Calculated properties

orthorhombic NiAl3 (Pmmm, #47), (001)-plane biaxial strain: +1.6% by vdW-DF -> calculated band gap 0.00 eV [experimental value: unstrained NiAl3 (Pnma): band gap = 0 eV (metallic, no gap)]
triclinic AcLaTl2Te3Se (P1, #1) by PET-OMat-S (machine-learned potential) -> volume 38.5 Å³/atom
tetragonal In4SnSb2Se (I-42m, #121) by HSE12s -> calculated E_g^dir 0.162 eV
trigonal Ti2PdNi3Al2 (P3m1, #156), +2% strain along the [1-100] axis, no transverse cell relaxation by vdW-DF2 -> density of states N(E) averaged over approximately E_F ± 0.2 eV 0.767 states/eV per atom
monoclinic C16F8I2 (P21/c, #14), pressure: 2 GPa by rVV10 -> calculated band gap 1.94 eV
monoclinic CuSb (P21/m, #11), pressure: 4 GPa by r2SCAN -> density of states N(E) averaged over approximately E_F ± 0.2 eV 0.379 states/eV per atom, avg. Fermi velocity v_F 10.19 10⁵ m/s
BaZn2As2 (P-3m1) by PET-OMAD-S (machine-learned potential) -> volume 23.5 Å³/atom [experimental value: BaZn2As2 (Pnma): volume = 23.19 Å³/atom (diffraction)]
trigonal CoAg3Au3In5 (P3m1, #156) by N12 -> magnetization M 0.11 μB per atom
cubic Hf3InN (Pm-3m, #221) by PET-OMAD-S (machine-learned potential) -> ΔH_f -0.89 eV atom⁻¹
beta-CoAl by EAM (force field) -> G_VRH 30.34 GPa, Young's modulus (Voigt–Reuss–Hill average) 84.50 GPa, stiffness matrix element C11 140.6 GPa, stiffness matrix element C12 126.8 GPa, stiffness matrix element C44 71.42 GPa, Poisson's ratio from the Hill-averaged bulk and shear moduli 0.393 [experimental value: Young's modulus = 294 GPa (B2)]
monoclinic KAuCl4 (P21/c, #14) by PBEsol -> lattice parameter a 8.768 angstrom, b 6.330 angstrom, c lattice constant 12.09 angstrom, mass density 3.761 g/cm^3, average distance from each atom to its closest neighbor 2.438 angstrom, lattice angle β of the conventional cell 96.00 ° [experimental value: a = 8.619, b = 6.35, c = 12.169 Å (178 K, X-ray diffraction, on the paper's own axes), density = 3.75 g/cm³ (monoclinic)]
C9H7As3 (P-1) by r2SCAN (remark: doubtful: it includes the strain energy of another functional's geometry) -> ΔH_f 0.33 eV atom⁻¹